Computed values

r2SCAN gives CoNiSi (Pnma) (remark: the magnetic order is undecided) a largest atomic magnetic moment of 1.20 μB, a J<sub>s</sub> of 0.00 T, a magnitude of the spin polarisation of the Fermi-level density of states of 0.0 % and an energetic preference for ferromagnetism over the lowest-lying alternative ordering of -2 meV per magnetic atom.
r2SCAN gives La<sub>2</sub>NiAl (Pm-3m) a largest atomic magnetic moment of 0.49 μB, a J<sub>s</sub> of 0.00 T, a magnitude of the spin polarisation of the Fermi-level density of states of 0.0 % and an energetic preference for ferromagnetism over the lowest-lying alternative ordering of -6 meV per magnetic atom.
r2SCAN+U gives LiCrGeO<sub>4</sub> (Pmc2<sub>1</sub>) a largest atomic magnetic moment of 2.40 μB, a J<sub>s</sub> of 0.00 T and an energetic preference for ferromagnetism over the lowest-lying alternative ordering of -25 meV per magnetic atom.
r2SCAN gives La<sub>2</sub>Co (I4/mcm) a largest atomic magnetic moment of 1.44 μB, a J<sub>s</sub> of 0.00 T, a magnitude of the spin polarisation of the Fermi-level density of states of 0.0 % and an energetic preference for ferromagnetism over the lowest-lying alternative ordering of -90 meV per magnetic atom.
r2SCAN gives La<sub>3</sub>Rh<sub>4</sub>Ge<sub>4</sub> (I4/mmm) a largest atomic magnetic moment of 0.18 μB, a J<sub>s</sub> of 0.05 T, a magnitude of the spin polarisation of the Fermi-level density of states of 40 % and an energetic preference for ferromagnetism over the lowest-lying alternative ordering of 13.4 meV per magnetic atom.
r2SCAN predicts that GdScPd (P-62m) has a largest atomic magnetic moment of 7.20 μB, a J<sub>s</sub> of 1.35 T, a magnitude of the spin polarisation of the Fermi-level density of states of 28 % and an energetic preference for ferromagnetism over the lowest-lying alternative ordering of 26 meV per magnetic atom.
r2SCAN gives Ti<sub>4</sub>MoSiSb<sub>2</sub> (I4/mcm) (remark: the magnetic order is undecided) a largest atomic magnetic moment of 0.11 μB, a J<sub>s</sub> of 0.05 T, a magnitude of the spin polarisation of the Fermi-level density of states of 7 % and an energetic preference for ferromagnetism over the lowest-lying alternative ordering of 2 meV per magnetic atom.
r2SCAN gives Mn<sub>3</sub>Si<sub>2</sub>Te<sub>6</sub> (P-31c) a largest atomic magnetic moment of 4.47 μB, a J<sub>s</sub> of 0.19 T and an energetic preference for ferromagnetism over the lowest-lying alternative ordering of -51 meV per magnetic atom. As measured, Mn3Si2Te6 (P-31c) has an ordered moment of 4.2 μB (single crystal, for Mn, 4 K, single-crystal neutron diffraction).
r2SCAN+rVV10 predicts that NbSiAs<sub>2</sub>Te (P3m1) (remark: the magnetic order is undecided) has a largest atomic magnetic moment of 0.54 μB, a J<sub>s</sub> of 0.09 T, a magnitude of the spin polarisation of the Fermi-level density of states of 23 % and an energetic preference for ferromagnetism over the lowest-lying alternative ordering of 1 meV per magnetic atom.
r2SCAN predicts that EuNbF<sub>6</sub> (R-3m) has a largest atomic magnetic moment of 6.59 μB, a J<sub>s</sub> of 0.56 T and an energetic preference for ferromagnetism over the lowest-lying alternative ordering of 9 meV per magnetic atom.
r2SCAN gives LuMg<sub>2</sub> (P4/nmm) (remark: the magnetic order is undecided) a largest atomic magnetic moment of 0.17 μB, a J<sub>s</sub> of 0.05 T, a magnitude of the spin polarisation of the Fermi-level density of states of 25 % and an energetic preference for ferromagnetism over the lowest-lying alternative ordering of 1 meV per magnetic atom.
r2SCAN gives CmZnAsO (P4/nmm) a largest atomic magnetic moment of 6.34 μB, a J<sub>s</sub> of 0.00 T and an energetic preference for ferromagnetism over the lowest-lying alternative ordering of -25 meV per magnetic atom.